[DFT-PBE] AlGa2NP2(1 0 0) surface (#44), 3.6 Å film: theoretical band gap = 1.12 eV
[DFT-HSE06] FeAsS (P21/c), (010) surface, 14.0 Å film (remark: doubtful: the step to a band edge, which was taken from another method's bands, may not hold here): electron affinity = 4.32 eV
[DFT (LDA)] InGaZnO4 (Cm) (remark: doubtful): hole mass (harmonic mean over directions) = 1.066 m_e
[TPSS] magnesium zinc oxide (MgZnO2) (#166), (11-20) slab, 8.9 Å film (remark: doubtful: it includes the strain energy of another functional's geometry): surface energy = 1.87 J/m²
[DFT-PBEsol] K2RhF6 (P-3m1), neutral H interstitial, 27-atom cell: density of states within about 0.4 eV of the Fermi level = 0.559 states/eV per atom, spin polarisation near the Fermi level = -42.22 %, net spin moment of the cell = 2 μB, largest spin moment on one atom = 0.442 μB
[PET-OMat-S (machine-learned potential)] orthorhombic platinum monosilicide: volume = 15.3 Å³ per atom; vs measured: volume 14.95 Å³/atom (diffraction)
[DFT-PBE] InGaSb2 (P3m1), (11-20) surface, 9.1 Å film: electron affinity = 3.82 eV
[r2SCAN+D3(BJ)] SSe3Sn2 (#11), two-dimensional crystal, 1 layer: mean distance to the nearest neighbour = 2.648 Å, height between the outermost atoms = 3.186 Å, lattice constant a = 3.783 Å, lattice constant b = 6.540 Å